First-principles data

1. α-trisilicon tetranitride (space group P31c, no. 159), biaxial ε_∥ = +2.4%, (112̄0) plane: DFT (PBE) electron effective mass 0.42 m_e [expt.: Si3N4 (amorphous): electron mass = 0.5 m_e (film, approximate value)]
2. rhombohedral Co₃Ni₂Si₁₀ (space group R3̄m, no. 166), biaxial ε_∥ = -1.5%, (112̄0) plane: GFN1-xTB (tight binding) E(ε) − E(0) 3.928 meV/atom, mean in-plane stress σ_∥ (positive = tensile) -3.122 GPa
3. α-Sn (space group Fd-3m): GFN1-xTB (tight binding) volume per atom 34.4 Å³/atom [expt.: volume = 34.19 Å³/atom (diffraction)]
4. tetragonal Pb₂SSe (space group P4/mmm, no. 123): PET-MAD-S 1.6 (machine-learned potential) volume per atom 28.2 Å³/atom
5. orthorhombic NbW₃Se₈ (space group Pmm2, no. 25), +3.6% axial strain in the [100] direction: r²SCAN+rVV10 DOS within ~0.4 eV of E_F 0.241 states/eV per atom
6. Fe5B2Si (space group I4/mcm): DFT (PBEsol) DOS within ~0.4 eV of E_F 0.913 states/eV per atom, spin polarisation in the vicinity of the Fermi level -40.19 %, maximum spin magnetic moment on a single atom 1.858 μB
7. ScTaO4 (space group C2/c): DFT (PBE) Θ_D (elastic) 422.6 K
8. Sn3Si3CGe5 (space group P3m1): SCAN (remark: doubtful: it includes the strain energy of another functional's geometry) formation energy 0.29 eV/atom
9. monoclinic Ge₂SeTe (space group P2₁/m, no. 11): HSE06@PBE computed minimum direct band gap 0.513 eV
10. W2CrN3 (space group P-6m2), at 4 GPa: DFT (PBE) DOS within ~0.2 eV of E_F 0.637 states/eV per atom
11. W4Se5Te3 (space group P3m1), +0.75% biaxial strain in the (0001) plane: PBE+D3(BJ) E(ε) − E(0) 1.443 meV/atom, mean in-plane stress σ_∥ (positive = tensile) 1.470 GPa
12. trigonal lanthanum lutetium oxide (LaLuO₃) (space group P3m1, no. 156): DFT (PBE) volume per atom 14.6 Å³/atom
13. cubic Hf₃MoC₄ (space group Pm3̄m, no. 221): DFT (PBEsol) min. optical phonon freq. at Γ (imag. as negative) 154.7 cm⁻¹
14. tetragonal Ba₂ZrSi₂O₈ (space group P4bm, no. 100): TPSS electron effective mass 0.49 m_e
15. tetragonal Ta₃Mo₃N₄ (space group P4mm, no. 99), [110] axis strained by +1%, remaining dimensions unchanged: r2SCAN meta-GGA DOS within ~0.2 eV of E_F 0.314 states/eV per atom, E(ε) − E(0) 2.468 meV/atom, uniaxial normal stress (compression negative) 6.678 GPa
16. orthorhombic Sc₂PbTe₄ (space group Pnma, no. 62): PET-OMAD-S (machine-learned potential) min. optical phonon freq. at Γ (imag. as negative) 22.47 cm⁻¹
17. monoclinic PtNi₃GeSi₃ (space group Pm, no. 6), biaxial ε_∥ = -1%, (001) plane: MACE-MPA-0 (machine-learned potential) volume per atom 13.2 Å³/atom
18. orthorhombic W₂Mo (space group Fmmm, no. 69): DFT-LDA DOS within ~0.2 eV of E_F 0.507 states/eV per atom, average Fermi velocity 7.828 10⁵ m/s
19. In2O (space group Pn-3m): PET-OMAD-S (machine-learned potential) volume per atom 21.4 Å³/atom
20. 4H-zinc monosulfide (space group P6₃mc, no. 186), initialized in form 1 of P63mc: PBE0@PBE computed VBM–CBM gap 3.95 eV [expt.: band gap = 3.85 eV (4H)]
21. rhombohedral Cu₇NiO₈ (space group R3̄m, no. 166): PBE+U volume per atom 10.0 Å³/atom
22. trigonal AlIn₂Ga₃As₆ (space group P31m, no. 157): DFT (PBEsol) lattice parameter a 7.086 Å, unit-cell parameter c 6.752 Å, crystallographic density D_x 5.177 g cm⁻³, average distance from each atom to its closest neighbor 2.477 Å, minimum first-shell distance around Ga 2.458 Å, maximum first-shell bond length around gallium 2.494 Å
23. cubic Sr₂ZnMoO₆, biaxial ε_∥ = +1.5%, (110) plane: DFT (PBEsol) volume per atom 12.6 Å³/atom [expt.: unstrained Sr2ZnMoO6 (I4/m): volume = 12.46 Å³/atom (diffraction)]
24. Ag2ZnSiH8 (space group P3m1): r2SCAN meta-GGA DOS within ~0.4 eV of E_F 0.126 states/eV per atom